Calculated properties

According to TPSS, Hf2Al intermetallic (P6_3/mmc, hexagonal) (on the lattice of Nb2Al) has a DOS within ~0.2 eV of E_F of 0.765 states/eV per atom. At the MACE-MPA-0 (machine-learned potential) level, Li2Al2SeS3 (C2, monoclinic) (remark: without LO-TO splitting) shows a highest phonon wavenumber at q = 0 (without LO–TO splitting) of 413 1/cm. At the r2SCAN+D3(BJ) level, GaAl4P2N3 (C2, monoclinic) shows a directionally averaged hole effective mass (harmonic mean) of 1.648 m_0. Measurements on Te (crystalline tellurium (helical chains), P3121) find a highest zone-centre phonon of 144 cm⁻¹ (Raman spectroscopy). At the PET-OMat-S+D3(BJ) (machine-learned potential) level, Te (P3_221, trigonal) (remark: without LO-TO splitting) shows a highest phonon wavenumber at q = 0 (without LO–TO splitting) of 167 1/cm. According to DFT (PBEsol), stannite Cu2MnSnSe4 (+2% biaxial strain in the (001) plane, other dimensions held) (remark: without LO-TO splitting) has a highest phonon wavenumber at q = 0 (without LO–TO splitting) of 217 1/cm. At the SevenNet-0+D3(BJ) (machine-learned potential) level, Cs2LiBiCl6 (cesium lithium bismuth chloride) (Fm-3m, cubic) shows a min. optical phonon freq. at Γ (imag. as negative) of 15.07 1/cm. According to vdW-DF-C09, CuPt3 intermetallic (Pmmm, orthorhombic) has a volume of 14.3 Å3/atom. According to B1WC, AcHgO6I (P312) has a computed E_g (direct) of 2.995 eV. At the DFT (r2SCAN) level, LaAgPdIn intermetallic (R3m, rhombohedral) shows a density ρ of 8.265 g/cm³, an average nearest-neighbor distance ⟨d_NN⟩ of 2.842 angstrom, a lattice parameter a of 4.782 angstrom, a unit-cell edge length c of 14.24 angstrom and an average nearest-neighbor distance at the 10-coordinate Ag site of 3.075 angstrom. According to DFT (r2SCAN), NiAu2Ga intermetallic (Pmmm, orthorhombic) has an E_form of 0.02 eV per atom. According to DFT (LDA), VW3CN3 (P3m1) has an E_form of -0.68 eV per atom. According to DFT (PBEsol), PdIn (Pm-3m) has a bulk resistivity at room temperature of 12.0 uOhm cm. At the DFT (PBEsol) level, LuSbS (I4/mmm, tetragonal) shows a DOS within ~0.2 eV of E_F of 0.067 states/eV per atom, a shear modulus (VRH average) of 40.10 GPa, a modulus of elasticity (Hill average) of 103.5 GPa, a second-order elastic constant C11 of 142.9 GPa, a second-order elastic constant C12 of 90.55 GPa and a second-order elastic constant C13 of 26.60 GPa. According to DFT (LDA), PbZn3Se2Te2 (Amm2, orthorhombic) has a computed E_gap of 0.70 eV. At the DFT (LDA) level, AlNbO4 (P2/c) (+2% biaxial strain in the (100) plane, other dimensions held) shows a computed E_g (direct) of 3.092 eV. According to PET-OMAD-S (machine-learned potential), NaSr2TlCl6 (R3) has a second-order elastic constant C44 of 9.25 GPa, a Poisson's ratio (Voigt–Reuss–Hill average) of 0.367, a longitudinal wave speed c_L in a polycrystal of 3.085 km/s, a S-wave velocity of the polycrystalline material of 1.412 km/s and a Debye temperature from elastic constants of 151.2 K. At the SevenNet-l3i5 (machine-learned potential) level, BaZrSb2O8 (P-3m1) (on the lattice of BaZrP2O8) (remark: without LO-TO splitting) shows a highest phonon wavenumber at q = 0 (without LO–TO splitting) of 1063 1/cm. At the rVV10 level, Ni2CuAgC8N8 (Amm2, orthorhombic) (remark: doubtful) shows an E_form of 0.39 eV per atom. According to TPSSh, BaSrBiBr (barium strontium bismuth bromide) (R-3m, rhombohedral) has a computed E_g (direct) of 2.309 eV. According to DFT (r2SCAN), La4Sc4SeS (C2/m) (remark: without LO-TO splitting) has a highest phonon wavenumber at q = 0 (without LO–TO splitting) of 352 1/cm. At the HSE06+D3 level, Ca2AsPS6 (R3, rhombohedral) (+0.5% biaxial strain in the (0001) plane) shows a computed E_gap of 3.45 eV. According to vdW-DF, LiYAuIn intermetallic (F-43m, cubic) has a longitudinal wave speed c_L in a polycrystal of 3.840 km/s, a S-wave velocity of the polycrystalline material of 2.049 km/s and a Debye temperature from elastic constants of 247.2 K. At the DFT (LDA) level, Be2Au intermetallic (Fd-3m, cubic) shows an E_form of -0.17 eV per atom. At the EAM (force field) level, TaNi5 intermetallic (Cmmm, orthorhombic) (-0.75% biaxial strain in the (001) plane) (remark: without LO-TO splitting) shows a highest phonon wavenumber at q = 0 (without LO–TO splitting) of 304 1/cm.